Simulation summary

When zinc-blende CdTe (F-43m) (-2.4% biaxial strain in the (001) plane) is calculated with DFT (PBEsol), the D_calc is 5.927 g/cm3, the average nearest-neighbor distance is 2.797 angstrom, the shortest center-to-vertex distance in the Te coordination polyhedron is 2.797 angstrom, the longest Te bond length in the first coordination shell is 2.797 angstrom and the strain component in the direction normal to (001) is 3.190 %. When unstrained CdTe (F-43m) is measured, the density is 5.86 g/cm³ (300 K).
We ran DFT (PBEsol) on Zn2STe (R3m) (-0.5% uniaxial strain along [0001]) (remark: doubtful: the gap is so narrow that the bands may be inverted) and found that its directional harmonic mean hole mass ⟨1/mh*⟩⁻¹ is 0.189 m₀.
When Ga₃P₂Sb (#119) is calculated with r²SCAN+D3(BJ), the formation energy is -0.35 eV/atom.
When rutile GeO₂ (#136) (pressure: 1.5 GPa) is calculated with r²SCAN+D3(BJ), the calculated bandgap energy is 2.50 eV. When GeO2 (rutile, P42/mnm) at ambient pressure is measured, the band gap is 4.68 eV.
We ran GFN1-xTB (tight binding) on 6H-SiC (#186) (uniaxial strain ∥ [0001]: +1.6%) and found that its average volume per atom is 11.4 Å^3/atom. In the lab, unstrained SiC (6-layer polytype, P63mc) shows a volume of 10.36 Å³/atom (diffraction).
When Mg₂Si (#225) (uniaxial strain ∥ [111]: -0.8%) is calculated with DFT (PBE), the calculated minimum direct band gap is 1.942 eV. Experiment gives unstrained Mg2Si (Fm-3m) a smallest direct gap of 2.17 eV.
We ran DFT (PBE) on diamond cubic Sn and found that its average volume per atom is 36.6 Å^3/atom. In experiments on it, the volume is 34.19 Å³/atom (diffraction).
When LaH (P63/mmc) is calculated with LDA (VWN), the near-Fermi-level density of states (DOS, window half-width ≈ 0.2 eV) is 0.681 states/eV per atom and the mean magnitude of the group velocity on the Fermi surface is 3.310 10⁵ m/s.